SevenNet-l3i5+D3(BJ) (machine-learned potential) gives CaIn2O4 (space group Cmcm) (+0.5% biaxial strain in the (100) plane) a cell volume per atom of 12.9 Å3/atom.

HISS predicts that Ag<sub>2</sub>AuTi (space group I4/mmm) (remark: doubtful: it relaxed to a cell whose proportions differ from the given one's by over 8%) has a cell volume per atom of 18.0 Å3/atom.

HISS gives In<sub>2</sub>Ga<sub>2</sub>TeS<sub>3</sub>Se<sub>2</sub> (space group P1) a cell volume per atom of 27.0 Å3/atom.

Measurements on Cu2O (Pn-3m) at ambient pressure find a volume of 12.96 Å³/atom (diffraction). r2SCAN meta-GGA predicts that Cu2O (space group Pn-3m) (at 4 GPa) has a cell volume per atom of 12.4 Å3/atom.

SevenNet-0 (machine-learned potential) predicts that RuTiBaAs<sub>2</sub> (space group I-4m2) has a cell volume per atom of 22.4 Å3/atom.

PET-OMat-S (machine-learned potential) predicts that ordered Sn<sub>1.5</sub>Si<sub>0.5</sub>Pb<sub>3</sub> (space group R3m) has a cell volume per atom of 38.9 Å3/atom.

optB88-vdW gives Sn<sub>2</sub>HfS<sub>4</sub>Se<sub>2</sub> (space group P-3m1) a cell volume per atom of 24.3 Å3/atom.

r2SCAN meta-GGA predicts that Na4Ag2Br5Cl (space group Cmmm) has a cell volume per atom of 24.9 Å3/atom.

BLYP predicts that ScAsS<sub>3</sub> (space group R3c) has a cell volume per atom of 25.6 Å3/atom.

DFT (PBEsol) gives Ti<sub>6</sub>C<sub>5</sub> (space group C2/m) a cell volume per atom of 10.8 Å3/atom.

DFT (PBEsol) gives Pt<sub>2</sub>Ir<sub>2</sub>Sr<sub>4</sub>CN<sub>3</sub> (space group Fmmm) a cell volume per atom of 18.5 Å3/atom.

rev-vdW-DF2 predicts that ScGe2GaSe5 (space group P3m1) has a cell volume per atom of 23.1 Å3/atom.

DFT (PBEsol) gives NbAg<sub>3</sub>S<sub>2</sub>TeSe (space group Cm) (under biaxial strain of -1% in the (001) plane) a cell volume per atom of 27.1 Å3/atom.

DFT (PBEsol) predicts that Al5P4Sb (space group I-4) (-1.5% biaxial strain in the (001) plane) has a cell volume per atom of 21.6 Å3/atom.

When unstrained SiO2 (C2221) is measured, the volume is 15.08 Å³/atom (diffraction). BKS (force field) gives silicon dioxide (space group C222<sub>1</sub>) (+1.5% [001] uniaxial strain) a cell volume per atom of 15.1 Å3/atom.

SevenNet-0 (machine-learned potential) gives ZnPd<sub>6</sub>Hf (space group P4/mmm) (under biaxial strain of +1.5% in the (001) plane) a cell volume per atom of 15.9 Å3/atom.